First-principles data

compound	symmetry	system	theory	remark	result	experiment
InGaAl2P4	P2221	neutral P-on-In antisite, 32-atom cell, from the pure elements	PET-OMat-S (machine-learned potential)	-	ΔE$_f$ 2.06 eV	-
AgCuFe$_2$O$_4$	P$\bar{6}$m2	manganese replacing silver, 1/4 substitution	r²SCAN+rVV10	doubtful: it includes the strain energy of another functional's geometry	substitution energy E$_{sub}$ -1.11 eV	-
Mg$_3$Ag$_4$Al	I4/mmm	-	hybrid DFT (HSE06)	-	electronic DOS in a window of about ±0.4 eV centered on the Fermi energy 0.208 states/eV per atom	-
SrZnO2	Pnma	-	HSE03	-	calculated band gap E$_g$ 3.62 eV	SrZnO2 (Pnma): band gap = 3.95 eV (nanostructure, optical absorption edge)
VWIr2	Imma	-	hybrid DFT (HSE06)	-	calculated band gap E$_g$ 0.00 eV	-
TiNb$_2$Ru$_6$Al$_3$	C2/m	-	hybrid DFT (HSE06)	-	electronic DOS in a window of about ±0.4 eV centered on the Fermi energy 0.358 states/eV per atom	-
BaFe4Sb12	Im-3	Cr substituting for Fe, 1 in 8	DFT (PBEsol)	-	cell length a 9.140 Å; ⟨d$_{NN}$⟩ (dopant site, 6-fold coordination) 2.642 Å; ΔV$_{atom}$/V$_{atom}$ 1.230 %	-
FeCu$_2$Al$_4$	I4/mmm	silicon replacing aluminum, 1/20 substitution	DFT (r2SCAN)	-	substitution energy E$_{sub}$ 0.14 eV	-
Fe$_5$Co$_3$Pd$_2$	P4/mmm	(101) slab, 5.4 Å slab	DFT (r2SCAN)	-	γ$_{surf}$ 2.39 J m-2	-
Li$_3$RuO$_4$	P2/c	-	vdW-DF2	-	max. atomic spin moment m$_s$ 1.709 μB	-
ordered SnSSe$_{0.5}$Te$_{0.5}$	Pm	isolated sheet, 1-layer	HSE06+D3(BJ)	-	calculated band gap E$_g$ 0.52 eV	-
SnBiSe$_3$	P2$_1$/m	(010) slab, 8.1 Å slab	DFT (r2SCAN)	-	γ$_{surf}$ 0.21 J m-2	-
YSi$_2$	P6/mmm	lithium replacing silicon, 12.5% Li substitution	hybrid DFT (HSE06)	-	electronic DOS in a window of about ±0.4 eV centered on the Fermi energy 0.307 states/eV per atom	-
HfPt$_6$Al	P4/mmm	-	r²SCAN+SOC	-	atomic volume 15.4 Å³ per atom	-
beta-MoSi2	P6222	-	rSCAN	-	median optical excitation energy 3.238 eV	-
La$_5$NS$_4$	R$\bar{3}$m	-	BLYP	-	calculated band gap E$_g$ 0.00 eV	-
BaCoGa$_6$	P4/mmm	zinc replacing gallium (next to 5 Ga), 16.7% Zn substitution	DFT (PBEsol)	-	electronic DOS in a window of about ±0.4 eV centered on the Fermi energy 0.562 states/eV per atom	-
Ti8Fe3CoIn4	P1	-	PET-OMat-S (machine-learned potential)	-	arithmetic mean of the Voigt and Reuss shear moduli 34.26 GPa; Young's modulus (Voigt–Reuss–Hill average) 92.06 GPa; highest Γ-point phonon frequency of the simulation cell 290.7 cm^-1; excess enthalpy over a mechanical mixture of C2/m Ti$_2$CoIn and C2/m Ti$_2$FeIn 2.551 meV atom⁻¹; Poisson's ratio (Voigt–Reuss–Hill average) 0.344; v$_L$ (polycrystal) 4.674 km s⁻¹	-
Zr2NbAg	P4/mmm	-	DFT-LDA	-	calculated band gap E$_g$ 0.00 eV	-
ordered Ba$_{0.5}$Sr$_{0.5}$PdP	P$\bar{3}$m1	(11$\bar{2}$0) slab, 8.3 Å slab	HISS	doubtful: it includes the strain energy of another functional's geometry	γ$_{surf}$ 0.95 J m-2	-
TaV$_5$Cr$_2$	I4/mmm	-	DFT (r2SCAN)	-	atomic volume 13.4 Å³ per atom	-
C15 Laves phase TaV$_2$	-	-	OFR2	-	electronic DOS in a window of about ±0.4 eV centered on the Fermi energy 1.424 states/eV per atom	-
YNi4Ga2Al	R-3m	(11-20) surface, 10.0 Å film	HISS	doubtful: it includes the strain energy of another functional's geometry	γ$_{surf}$ 1.67 J m-2	-
BaScO$_3$	Pm$\bar{3}$m	bismuth replacing scandium, 1/8 substitution	r²SCAN+SOC	doubtful: it includes the strain energy of another functional's geometry	substitution energy E$_{sub}$ 4.16 eV	-
LaIr$_2$GeP	P4/nmm	(100) slab, 8.3 Å slab	DFT (PBEsol)	-	workfunction 4.00 eV	-
ordered CdS$_{0.5}$Se$_{0.5}$	I4$_1$/amd	(110) slab, 3.9 Å slab	HISS	doubtful: this k-mesh is coarse for a metal	EA 3.97 eV	-
BaCuSi	P4/nmm	(100) slab, 10.4 Å slab	DFT (r2SCAN)	-	calculated band gap E$_g$ 0.00 eV	-
MgRhZn	I4/mmm	(001) slab, 6.8 Å slab	hybrid DFT (HSE06)	doubtful	electronic DOS in a window of about ±0.2 eV centered on the Fermi energy 0.128 states/eV per atom	-
Ti4Pd2Si3Ge	Amm2	-	PET-OMAD-S (machine-learned potential)	-	atomic volume 14.7 Å³ per atom	-
Nb$_3$WS$_8$	Cm	neutral sulfur vacancy (site 7 of 8), 36-site supercell, all Δμ = 0 relative to the elemental phases	r²SCAN-L	doubtful: it includes the strain energy of another functional's geometry	ΔE$_f$ 2.29 eV	-
Ag3Ga2AlSe6	I-4	Zn substituting for Ga (site 2 of 3), 1 in 4	DFT (PBEsol)	-	calculated largest energy gap near the Fermi level 0.570 eV; calculated ε(lowest unoccupied) − ε(highest occupied) 0.000 eV	-
InHBr	C2/m	(110) slab, 12.7 Å slab	hybrid DFT (HSE06)	doubtful: it includes the strain energy of another functional's geometry	γ$_{surf}$ 0.05 J m-2	-